Computed values

PW91 predicts that HfSnO4 (I4_1md, tetragonal) has a CBM effective mass of 0.32 m_e.
In experiments on BP (F-43m) at ambient pressure, the volume is 11.68 Å³/atom (diffraction). DFT-PBEsol gives wurtzite BP (P63mc) (at 6 GPa) a volume per atom of 11.2 Å^3/atom.
PET-OMAD-S (machine-learned potential) predicts that CaPb3S4 (Pm-3m, cubic) has a polycrystalline transverse sound velocity of 2.069 km/s and a Debye temperature from elastic constants of 234.6 K.
DFT-PBEsol predicts that La2O2Se (P-3m1, trigonal) (+2.25% uniaxial strain along [0001], other dimensions held) (remark: doubtful) has a CBM effective mass of 0.81 m_e.
DFT-PBEsol gives ScYAlN3 (P3m1, trigonal) a mass per unit volume of 5.000 g cm⁻³, an average distance from each atom to its closest neighbor of 2.209 Å, a unit-cell parameter a of 3.178 Å, a unit cell dimension c of 7.701 Å and an avg. NN distance at the Y site (6 neighbors) of 2.341 Å.
DFT-r2SCAN gives Ta2MoN3 (P-6) a basal-plane ρλ of 12.42 10⁻¹⁶ Ω m², a ρλ along the c-axis of 13.60 10⁻¹⁶ Ω m², a Poisson's ratio ν_H in the Hill approximation of 0.301, a longitudinal acoustic velocity (polycrystalline average) of 6.370 km/s, a polycrystalline transverse sound velocity of 3.396 km/s and a Debye temperature from elastic constants of 504.7 K.
PET-MAD-S 1.6 (machine-learned potential) gives AlB2-type TaB2 (P6/mmm) (-3.6% uniaxial strain along [11-20], other dimensions held) an E_strain of 20.41 meV atom⁻¹ and a uniaxial normal stress (compression negative) of -20.66 GPa.
In the lab, CuAlO2 (R-3m) at ambient pressure shows a volume of 10.04 Å³/atom (diffraction). PET-OMat-S+D3(BJ) (machine-learned potential) predicts that delafossite CuAlO2 (R-3m, rhombohedral) (at 16 GPa) has a volume per atom of 9.2 Å^3/atom.
When Sn (Fd-3m) is measured, the volume is 34.19 Å³/atom (diffraction). PET-OMAD-S (machine-learned potential) predicts that alpha-Sn (Fd-3m, cubic) has a volume per atom of 34.8 Å^3/atom.
MACE-MPA-0 (machine-learned potential) gives TiTaGe2 (P4/mmm, tetragonal) a lowest optical phonon frequency at Γ (imaginary shown as negative) of 48.95 1/cm.
PBE+D3(BJ) gives GeSiC2 (P-6m2, hexagonal) an elastic stiffness c33 of 33.07 GPa, an elastic stiffness c44 of 8.95 GPa and a Poisson's ratio ν_H in the Hill approximation of 0.243.
DFT-PBEsol predicts that Al2PSb (P-4m2) (+1.5% uniaxial strain along [001], other dimensions held) has an average distance from each atom to its closest neighbor of 2.482 Å, a shortest P–neighbor distance in the first coordination shell of 2.435 Å and a d_max from P to its first coordination shell of 2.435 Å.